Experiment gives Sr2MnMoO6 (P21/c) a volume of 12.81 Å³/atom (diffraction). When Sr2MnMoO6 (P2_1/c) is calculated with DFT (r2SCAN), the volume is 12.7 Å³/atom. In experiments on NO2 (P21/c), the volume is 13.54 Å³/atom (228 K, diffraction). When nitrogen dioxide (P6_3mc) is calculated with r2SCAN+D4, the volume is 12.9 Å³/atom. Experimentally, BaLu2S4 (Pnma) has a volume of 24.44 Å³/atom (293 K, diffraction). We ran r2SCANh on BaLu2S4 (Pnma) and found that its volume is 24.6 Å³/atom. We ran r2SCAN+rVV10 on Tl6InAs3 (P2_1/m) and found that its volume is 28.8 Å³/atom. When BaSeF (Cmce) is calculated with r2SCAN+rVV10, the volume is 25.2 Å³/atom. We ran r2SCAN+U on Ac2MgVO6 (R-3) and found that its volume is 12.5 Å³/atom. We ran DFT (r2SCAN) on Li5Hg2As3Se12 (P-4) and found that its volume is 25.6 Å³/atom. In experiments on Ni3(BO3)2 (Pnnm), the volume is 9.07 Å³/atom (diffraction). We ran DFT (r2SCAN) on Ni3(BO3)2 (Pnnm) and found that its volume is 9.0 Å³/atom. We ran DFT (r2SCAN) on Ce2CuSi3 (P6/mmm) and found that its volume is 20.4 Å³/atom. When BaSrTaMoO6 (P4/nmm) is calculated with DFT (r2SCAN), the volume is 13.4 Å³/atom. When Ca2CrSbO6 (R3) is calculated with r2SCAN+U, the volume is 12.6 Å³/atom. When Nb3Sn (Pm-3n) is measured, the volume is 18.33 Å³/atom (diffraction). We ran DFT (r2SCAN) on A15 Nb3Sn (Pm-3n) and found that its volume is 18.6 Å³/atom.